DFT results

r2SCAN meta-GGA run on Zn2SiO5 (Imm2) finished: bulk modulus = 102 GPa
DFT (PBEsol) run on Ti3PbBa4O12 (Pm, no. 6) finished: bulk modulus = 126 GPa
r2SCAN meta-GGA run on CoReV2 (P4/mmm, no. 123) finished: bulk modulus = 252 GPa
r²SCAN+rVV10 run on Sr2CaCd2Sb2F4 (I4/mmm) finished: bulk modulus = 57 GPa
r2SCAN meta-GGA run on W4VB3 (I4/mcm, no. 140) finished: bulk modulus = 341 GPa
r2SCAN meta-GGA run on Sc2O3 (R-3c) finished: bulk modulus = 189 GPa; vs experiment: Sc2O3 (Ia-3): bulk modulus = 188 GPa (isothermal)
r2SCAN meta-GGA run on Nb2YRb2CsO8 (P-3m1, no. 164) finished: bulk modulus = 44 GPa
r2SCAN meta-GGA run on LaCuBeSi2S7 (P31) finished: bulk modulus = 40 GPa
DFT (PBEsol) run on NiWP (P-62m, no. 189) finished: bulk modulus = 279 GPa
r2SCAN meta-GGA run on Lu2Hf4Ga3N3 (Cmcm) finished: bulk modulus = 144 GPa
r2SCAN meta-GGA run on Ti2GaZn2N5 (Cc, no. 9) finished: bulk modulus = 176 GPa
r2SCAN meta-GGA run on OsHf2Mg (Fm-3m, no. 225) finished: bulk modulus = 152 GPa
r2SCAN meta-GGA run on calcium hafnate (R-3, no. 148) finished: bulk modulus = 142 GPa
r2SCAN meta-GGA run on GaWTaC (P6_3mc, no. 186) finished: bulk modulus = 213 GPa
r2SCAN meta-GGA run on In2Sc6O (P-3m1, no. 164) finished: bulk modulus = 81 GPa
r2SCAN meta-GGA run on Ta6C5 (P3112) finished: bulk modulus = 283 GPa